First-principles data

compound; symmetry; system; method; remark; result; experimental value
TaMo3S8; #44; -; GFN1-xTB (tight binding); doubtful: it relaxed to a cell whose proportions differ from the given one's by over 8%; "D(E) averaged from about 0.4 eV below to about 0.4 eV above EF 0.338 states/eV per atom; Hill-averaged shear modulus GH 25.37 GPa; Hill-averaged Young's modulus 66.08 GPa; ν_VRH 0.302"; -
In2GaP2As; #156; -; PBEsol; -; K0 66 GPa; -
Na2CoSiO4; #12; -; PBE; -; "density 4.124 g/cm^3; mean nearest-neighbour (NN) spacing 1.985 angstrom; a-axis length 10.71 angstrom; length of lattice vector b 2.850 angstrom; c lattice constant 5.296 angstrom; β angle of the conventional unit cell 101.0 deg"; -
Pb3Si5; #38; +3.6% shear strain between [001] and [010]; r2SCAN; -; "D(E) averaged from about 0.2 eV below to about 0.2 eV above EF 0.177 states/eV per atom; strain energy Es 3.289 meV/atom; shear stress component 1.080 GPa"; -
Nb2MoRu9; P4/mmm; at 6 GPa; r2SCAN; -; volume 14.1 Å³/atom; -
NbP; #109; -; r2SCAN; -; "Hill-averaged shear modulus GH 107.6 GPa; Hill-averaged Young's modulus 272.6 GPa; elastic stiffness coefficient c11 342.3 GPa; elastic stiffness coefficient c12 149.6 GPa; elastic stiffness coefficient c13 127.7 GPa; elastic stiffness coefficient c33 271.9 GPa"; C11 = 350 GPa (tetragonal non-centrosymmetric, single crystal, 77 K, ultrasound pulse-echo), C33 = 280 GPa (tetragonal, 1.8 K, ultrasound pulse-echo with density)
GaAl2P3; #119; +2% biaxial strain in the (100) plane, other dimensions held; PBEsol; -; "harmonic mean of the directional hole effective masses 0.294 m0; strain energy Es 9.970 meV/atom; ⟨σ∥⟩ (tension positive) 3.854 GPa"; -
PbGe2SnTe5; P3m1; -; WC; -; D(E) averaged from about 0.2 eV below to about 0.2 eV above EF 0.497 states/eV per atom; -
face-centered cubic Li; -; -; r2SCAN; -; volume 20.3 Å³/atom; volume = 21.35 Å³/atom (diffraction)
Zr2Fe4SnC; P4/mmm; -; PBEsol; doubtful; D(E) averaged from about 0.2 eV below to about 0.2 eV above EF 0.330 states/eV per atom; -
HfTi2VO8; #47; -2% uniaxial strain along [001]; MACE-MPA-0 (machine-learned potential); -; volume 11.0 Å³/atom; -
BaPbCl6; #166; -; WC; without LO-TO splitting; highest phonon wavenumber at q = 0 (without LO–TO splitting) 264 cm-1; -
PdNiGe2; #31; +1% uniaxial strain along [001]; r2SCAN; -; "D(E) averaged from about 0.2 eV below to about 0.2 eV above EF 0.311 states/eV per atom; strain energy Es 0.521 meV/atom; applied uniaxial stress (σ > 0 for tension) 1.164 GPa"; -
hexagonal Ag2O; #164; +1% uniaxial strain along [11-20]; PBE; -; volume 14.8 Å³/atom; unstrained Ag2O (Pn-3m): volume = 17.98 Å³/atom (diffraction)
TiMoSSe3; #156; -3% biaxial strain in the (0001) plane; PBE+D3(BJ); -; volume 18.8 Å³/atom; -
Pb10S9Se; #12; -; PBEsol; -; volume 26.0 Å³/atom; -